Simulation summary

GaMo4O6 (P4/mbm) was studied in r²SCAN, for the best-conducting or the mean polarisation (remark: above a zero of ε1 at 1.18 eV that is too damped to count), where its energy of the lowest plasmon for the best-conducting or the mean polarisation equals 12.84 eV.
Within r²SCAN, Nd3Ga5O12 (Ia-3d) is found to have a formation energy of -2.74 eV per atom.
Within HSE06, tetragonal PdSe (P4₂/m, no. 84) is found to have a net magnetic moment of 0.00 μB per atom.
Within r²SCAN, a (201)-oriented orthorhombic LuBiS₃ surface (Pnma, no. 62) is found to have an ionization potential of 5.86 eV.
Within r²SCAN+rVV10, orthorhombic PoO(SeO₃) (Pmc2₁, no. 26) is found to have a volume of 14.1 Å³ per atom.
a (100)-oriented tetragonal MgHgSn₂P₄ surface (I4̄, no. 82) was studied in r²SCAN+rVV10, where its ionization potential equals 5.29 eV.
Within GW (G₀W₀@r²SCAN), Mg3Al4N6 (P-3m1) is found to have a calculated band gap of 2.22 eV.
rhombohedral ScCm₇Mo₆O₃₀ (R3̄, no. 148) was studied in r²SCAN+U, where its volume equals 12.6 Å³ per atom.
rhombohedral GeSi (R3̄m, no. 166) was studied in r²SCAN, where its net magnetic moment equals 0.00 μB per atom.
orthorhombic NaMg₂AlSe₄ (Pmn2₁, no. 31) was studied in r²SCAN, where its calculated least direct gap equals 3.39 eV.
monoclinic Cs₃Lu₂Ge₃TaTeO₁₆ (Cm, no. 8) was studied in r²SCANh, where its net magnetic moment equals 0.00 μB per atom.
Ba8Bi7NiO24 (R-3) was studied in r²SCAN, where its density equals 7.87 g/cm³, its energy above competing phases equals 20 meV/atom, its cohesive energy equals 4.60 eV/atom and its states at Fermi level equals 0.08 per eV per atom.
Within Meep, on r²SCAN, MnIrAl4 (Pmmm) is found to have a contrast of the mask's dense lines of 92.3 % and a mask's difference in best focus between two pitches of 8.0 nm.
Within strained cells' stresses (r²SCAN+rVV10), tetragonal Cu₂BeGeTe₄ (I4̄, no. 82) is found to have a longitudinal modulus, as AMSET was given it of 101 GPa.
monoclinic Mg₄Ti₅N₉ (C2/m, no. 12) was studied in r²SCAN, where its resistivity times mean free path equals 31.3 10⁻¹⁶ Ω m², its resistivity times mean free path, along the best axis equals 20.1 10⁻¹⁶ Ω m², its resistivity times mean free path, along the worst axis equals 47.8 10⁻¹⁶ Ω m² and its spin polarisation of the current, negative for the minority spin equals 0.00 %.
Within r²SCAN+rVV10, triclinic C₁₂H₁₁BNF₃ (P1, no. 1) is found to have a net magnetic moment of 0.00 μB per atom.
calcite-type AlBO₃ was studied in r²SCAN, where its static dielectric constant equals 8.1.
Within r²SCAN+rVV10, triclinic Rb₈Ge₄Sb₄O₃S₁₃I₄ (P1, no. 1) is found to have a largest atomic moment of 0.23 μB, a magnetisation of 0.00 T and a lead of parallel spins over the best other order of -2 meV per magnetic atom.
orthorhombic NaAlBiSb₃ (Pnma, no. 62) was studied in r²SCAN+rVV10, where its calculated band gap equals 0.27 eV.
Within Meep, on r²SCAN with the gap of HSE06, rhombohedral SrZnOS (R3m, no. 160) is found to have a wire-grid extinction ratio at 193 nm of 39.2 dB and a wire-grid transmittance at 193 nm of 20 %.
monoclinic BaSrFeWO₆ (C2, no. 5) was studied in r²SCAN+U, where its volume equals 13.2 Å³ per atom.
Within r²SCAN+rVV10, orthorhombic Li₃PO₄ (Cmcm, no. 63) (spin polarization neglected) is found to have a density of 2.45 g/cm³ and a cohesive energy of 5.07 eV/atom. Experimentally, Li3PO4 (orthorhombic) has a density of 2.41 g/cm³.
a (101̄0)-oriented hexagonal FeF₃ surface (P6₃22, no. 182) was studied in r²SCAN+U, where its ionization potential equals 10.56 eV.
Within r²SCAN, tetragonal Be₂Si₃C₄ (P4̄m2, no. 115) is found to have a net magnetic moment of 0.00 μB per atom.
monoclinic BaPtP₂O₇ (C2/m, no. 12) was studied in r²SCAN+rVV10, where its density equals 5.19 g/cm³ and its cohesive energy equals 5.53 eV/atom.
Within Boltzmann equation in r²SCAN, cubic Be₃CoS₄ (P4̄3m, no. 215) (temperature: 300) (remark: without scattering by spins) is found to have a mean lattice thermal conductivity at 300 K by the Boltzmann equation in r2SCAN of 54.06 W/(m K), a lattice thermal conductivity in r2SCAN at 300 K in the worst direction of 54.1 W/(m K) and a ratio of the best direction's lattice thermal conductivity to the worst's at 300 K by the Boltzmann equation in r2SCAN of 1.00.
tetragonal RaCu₂O₄ (P4/mnc, no. 128) was studied in r²SCAN+U, where its formation energy equals -1.33 eV per atom.
tetragonal BaCu₂Se₂ (I4/mmm, no. 139) was studied in r²SCAN, where its volume equals 21.5 Å³ per atom. Experimentally, it has a volume of 21.52 Å³/atom (diffraction).
Within r²SCAN, tetragonal RbMoSbO₆ (P4₁, no. 76) is found to have a volume of 15.1 Å³ per atom.
Within Slack's formula on r²SCAN+U's elastic constants, monoclinic Ni₁₇O₂₄ (P2/m, no. 10) is found to have a lattice thermal conductivity at 300 K by Slack's formula of 5.3 W/(m K).
triclinic CeHf₇O₁₆ (P1̄, no. 2) was studied in r²SCAN, where its bulk modulus equals 207 GPa.
Within r²SCAN, tetragonal TiNb₃O₈ (P4̄m2, no. 115) is found to have a largest atomic moment of 0.54 μB, a magnetisation of 0.20 T, a size of the spin polarisation at Fermi level of 82 % and a lead of parallel spins over the best other order of 7 meV per magnetic atom.